First-principles data

- zirconium nitride, (101̄0)-oriented film, about 8 Å thick, with Hf for the outermost Zr: LDA density of states within about 0.2 eV of the Fermi energy 0.380 states/eV per atom
- Si3C2Ge (I-4m2), B substituting for C, 1 in 10: PBEsol density of states within about 0.4 eV of the Fermi energy 0.179 states/eV per atom
- spinel cadmium indate (No. 227): WC average volume per atom 13.9 A^3/atom [measured: volume 13.75 Å³/atom (diffraction)]
- (001) FeSi-type RuGe surface, 9.8 Å film: PBE calculated band gap Eg 0.00 eV [measured: bulk RuGe (B20 cubic, P213): band gap 0.15 eV (ceramic, electrical resistivity)]
- Al3GaN4 (Pm-3m), Mg substituting for Ga, 1 in 4: PET-OMat-S+D3(BJ) (machine-learned potential) ΔE_sub -0.93 eV
- Zr₃WO₈ (No. 115): PBEsol calculated band gap Eg 0.00 eV
- 2H-tungsten diselenide: PBE+D3(BJ) length of lattice vector a 3.278 Å, unit cell dimension c 12.79 Å [measured: a = 3.282, c = 12.937 Å (2H)]
- alpha-SnO (P4/nmm): rVV10 average volume per atom 18.7 A^3/atom [measured: volume 17.46 Å³/atom (diffraction)]
- (100) Al₃P₂As surface (No. 119), 9.9 Å film: PBEsol calculated band gap Eg 0.83 eV
- LiGeSi (No. 160): PBE E_f -0.06 eV per atom
- W₂MoSi₆ (No. 21), neutral W vacancy defect (Vac_W), 36-atom cell, from the pure elements: PBEsol energy of formation 2.45 eV
- ordered W₀.₅Mo₀.₅SeTe (No. 156), Bi substitutional on Te (Bi_Te) (next to 3 Mo), 1 in 8: PBE calculated largest eigenvalue gap in the neighborhood of the Fermi level 0.324 eV, calculated electronic gap between occupied and empty levels 0.000 eV
- (100) Ga₃PAs₂ surface (No. 44), 5.9 Å film: HSE06@PBE calculated band gap Eg 0.84 eV
- Sr4AlIn3Sn4 (P3m1): PBEsol energy relative to the composition-weighted average of SrInSn and SrAlSn in their P63/mmc forms 5.26 meV/atom
- (112̄0) CuPt-ordered In₀.₅Al₀.₅P surface, 6.1 Å film: LDA ionisation energy 5.52 eV
- LaScTaNbO₈ (No. 5): LDA polycrystalline shear wave velocity 2.934 km s⁻¹, Debye temperature from elastic constants 430.4 K
- PbCdTe₂ (No. 160), 2D slab, 2 layers: PBE+D3(BJ) (remark: doubtful) conduction band minimum below the vacuum level 4.66 eV
- (001) α-Sr₂VO₄ surface (No. 139), 6.4 Å film: PBE surface energy per unit area 0.61 J m⁻²
- (112̄0) ordered Sn₀.₂Ge₀.₈Se₀.₂Te₀.₈ surface (No. 160), 6.3 Å film: LDA (remark: doubtful: it includes the strain energy of another functional's geometry) surface energy per unit area 0.55 J m⁻²
- ordered Mg₀.₄Zn₀.₆O (No. 8), Ga substitutional on Zn (Ga_Zn) (site 3 of 3), 1 in 9: PBEsol ΔE_sub -0.16 eV
- CdZnO2 (P3m1), (11-20) surface, 8.4 Å film: PBEsol surface energy per unit area 0.74 J m⁻²
- BiSbScFeO₆ (No. 146): SCAN (remark: doubtful: it includes the strain energy of another functional's geometry) E_f -2.02 eV per atom
- (112̄0) dititanium carbide surface (No. 166), 7.7 Å film: PBE density of states within about 0.2 eV of the Fermi energy 1.049 states/eV per atom
- (010) HfTiC surface (No. 65), 7.6 Å film: r2SCAN surface energy per unit area 2.71 J m⁻²
- K2AgBi (Cmcm): WC (remark: doubtful: it includes the strain energy of another functional's geometry) E_f -0.31 eV per atom
- (010) ordered GeS₀.₅Se₀.₅ surface (No. 8), 7.7 Å film: HSEsol calculated band gap Eg 1.25 eV [measured: bulk GeS0.5Se0.5 (alloy, Pnma): band gap 1.38 eV (polarised absorption and photoreflectance)]
- (110) ordered Ta₀.₅Nb₀.₅C surface (No. 123), 8.9 Å film: LDA density of states within about 0.2 eV of the Fermi energy 0.417 states/eV per atom
- (001) Ta₃V₂C₅ surface (No. 71), 15.3 Å film: PBE density of states within about 0.2 eV of the Fermi energy 0.536 states/eV per atom
- Cu2InScO4 (P-3m1), neutral O vacancy (site 1 of 2), 32-atom cell, from the pure elements: SevenNet-0 (machine-learned potential) energy of formation 4.21 eV
- (110) RuTi surface (No. 221), 12.8 Å film: LDA ⟨dNN⟩ 2.567 Å, slab thickness between the outermost nuclei 10.72 Å, separation of the closest pair of atoms 2.476 Å
- ZnAl2Se4 (I-4), neutral Al vacancy (site 1 of 2), 35-atom cell: PBE total spin magnetic moment of the cell 1 μB, largest atomic spin magnetic moment 0.234 μB
- (001) KFeSe₂ surface (No. 15), 10.4 Å film: PBE (remark: not the ground state) ⟨dNN⟩ 2.553 Å, slab thickness between the outermost nuclei 9.500 Å, separation of the closest pair of atoms 2.205 Å